Computed values

GaBP2 [P3m1], +1.6% biaxial strain in the (11-20) plane / DFT-LDA / average volume per atom: 15.9 A^3/atom
Sc2PtAl4Si2 (scandium platinum aluminum silicide) [I4/mmm, tetragonal] / r2SCAN meta-GGA / average volume per atom: 17.5 A^3/atom
Nb8Si (niobium silicide) [I4/mmm, tetragonal] / HSE12 / average volume per atom: 17.3 A^3/atom
Np2Se5 (neptunium selenide) [P42/nmc, tetragonal] / PET-OMat-S (machine-learned potential) / average volume per atom: 23.0 A^3/atom [measured: volume 22.57 Å³/atom (100 K, diffraction)]